Calculated properties

| compound | space group | case | method | volume [Å³/atom] | expt. |
|---|---|---|---|---|---|
| VNbC2 | P-6m2 | - | GGA-PBE | 10.1 | - |
| TaMo3S8 | Imm2 | - | vdW-DF | 20.2 | - |
| Nb2RuCo3 intermetallic | P6_3/mmc | - | r²SCAN | 13.5 | - |
| Zr2NbV2Re intermetallic | C2/m | +1.5% equibiaxial strain in (010) | GGA-PBE | 18.0 | - |
| β′-CdAg | - | - | CHGNet 0.3.0 (machine-learned potential) | 19.6 | volume 18.46 Å³/atom (diffraction) |
| tungsten | Fm-3m | - | GGA-PBE | 16.5 | W (Im-3m): volume 15.85 Å³/atom (diffraction) |
| SiSn | Cm | - | GGA-PBE | 27.5 | - |
| HfLaNO2 | Pmma | under 6 GPa pressure | MACE-MPA-0+D3(BJ) (machine-learned potential) | 13.5 | - |